crystal, space group, observed, theory, average volume per atom [A^3/atom]
NaErO2, #166, volume 13.72 Å³/atom (diffraction), r2SCAN, 13.3